Calculated properties

- SrPt2Sb2 (P4/nmm), (112) surface: DFT (r2SCAN) workfunction 3.97 eV
- YTeCl (P21/m): vdW-DF-cx E$_{form}$ -1.81 eV/atom
- Ti$_{3}$As$_{2}$S$_{6}$ (R$\bar{3}$m): r²SCAN+rVV10 E$_{form}$ -1.23 eV/atom
- β-MnO2 (P42/mnm): r²SCAN+U calculated minimum vertical gap between the valence and conduction bands 0.72 eV; vs measured: band gap 0.26 eV (powder)